Simulation summary

DFT (r2SCAN) predicts that hexagonal S1 Sn3 Zr5 (P63/mcm) has a mass density of 7.38 g cm⁻³, a formation energy with respect to competing phases of -69 meV per atom, a cohesive energy (E_coh) of 5.56 eV/atom and a DOS(EF) of 0.40 per eV per atom.
DFT (r2SCAN) gives the (0001) rhombohedral Ba2 O8 P2 Sr1 surface (R-3m) a surface formation energy of 0.44 J m⁻².
r2SCAN+rVV10 predicts that the (210) tetragonal Cd4 S5 Zn1 surface (I-4) has an IP of 6.22 eV.
DFT (r2SCAN) gives cubic Cu3 Ni4 O12 Zr1 (Im-3) a heat of formation of -1.29 eV/atom.
r2SCAN+rVV10 predicts that HgBiAs (P3m1) has a relative surplus of electronic states immediately below the Fermi energy over those immediately above of -0.10 % and a smaller of the densities of states just below and just above the Fermi level of 0.26 per eV per atom.
DFT (r2SCAN) predicts that monoclinic S2 Ti5 (C2/c) has a computed E_gap of 0.00 eV.
a test of r2SCAN+U's magnetic order (no splitting calculated) predicts that orthorhombic O9 Sr1 V3 (C2221) (remark: not an altermagnet) has a HSE06-calculated average altermagnetic (AM) splitting of opposite-spin bands of 0.000 eV.
DFT (r2SCAN) gives the (111) cubic B1 Li1 Si1 surface (F-43m) (remark: may be polar) a surface formation energy of 1.88 J m⁻².
DFT (r2SCAN) predicts that cubic In2 Pd1 (Fm-3m) has a magnetic moment per atom of 0.00 μB/atom.
vdW-DF-cx predicts that monoclinic Ir1 Sb1 Se4 (C2/m) has a magnetic moment per atom of 0.00 μB/atom.
hybrid DFT (HSE06) predicts that rhombohedral Ga1 In1 S2 Se1 (R3m) has a computed direct gap Eg^dir of 0.96 eV and a computed SOC-corrected band gap of 0.79 eV.
derived from G0W0 from HSE06 predicts that tetragonal Ba3 Cl8 Pb1 (I4/mmm) has a G0W0 correction to the HSE06 band gap of 1.64 eV.
DFT (r2SCAN) gives glaserite-type K3Na(SeO4)2 (P-3m1) a mass density of 3.20 g cm⁻³, a formation energy with respect to competing phases of -6 meV per atom and a cohesive energy (E_coh) of 3.78 eV/atom.
DFT (r2SCAN) predicts that cubic Cr3 N1 Ta3 (Fd-3m) has a mean atomic volume of 13.2 Å³/atom.
r2SCAN+rVV10 predicts that rhombohedral Al1 In1 O2 (R-3m) has a mass density of 6.21 g cm⁻³, a formation energy with respect to competing phases of 60 meV per atom, a cohesive energy (E_coh) of 5.47 eV/atom and a DOS(EF) of 0.00 per eV per atom.
DFT (r2SCAN) predicts that cubic C4 Hf3 Ti1 (Pm-3m) has a shear modulus of elasticity of 191 GPa and an elastic modulus (E) of 456 GPa.
r2SCAN+DMFT at 600 K with a fixed double counting, paramagnetic predicts that La2Fe2Co15 (R-3m) has a computed paramagnetic-phase band gap from dynamical mean-field theory of 0.0 eV, a maximum instantaneous local moment along a single axis (DMFT) of 2.47 μ_B and a DMFT persistent local moment of 1.98 μ_B.
hybrid DFT (HSE06) predicts that tetragonal Nb1 O4 Si1 (I41/amd) has a computed E_gap of 2.25 eV.
In the lab, Eu1 H3 Pd1 (Pm-3m) shows a volume of 10.98 Å³/atom (diffraction). DFT (r2SCAN) predicts that cubic Eu1 H3 Pd1 (Pm-3m) has a mean atomic volume of 10.9 Å³/atom.
hybrid DFT (HSE06) predicts that orthorhombic P2 Rb2 Si1 (Ibam) has a HSE06 volume deformation potential of the minimum direct band gap of -0.87 eV.
DFT (r2SCAN) predicts that Th2CN (R-3m) has a shear modulus of elasticity of 88 GPa and an elastic modulus (E) of 226 GPa.
r2SCAN+rVV10 predicts that monoclinic Ge1 Sc2 Te4 (C2/m) has a mass of tellurium liberated in step 1 relative to initial sample mass of 19.0 %.
HSE06 fit to orders gives orthorhombic Cr1 Mg1 O4 V1 (Imma) (transition: Curie) a Curie temperature TC in the mean-field approximation (energy-mapping method, HSE06) of 149 K, a Weiss temperature θ from exchange constants fitted to HSE06 spin-configuration energies of -157 K and a magnon bandwidth from HSE06 energy mapping of 54 meV.
DD-r2SCANH with spin-orbit coupling gives kesterite Ag2ZnSiSe4 a computed E_gap of 2.20 eV.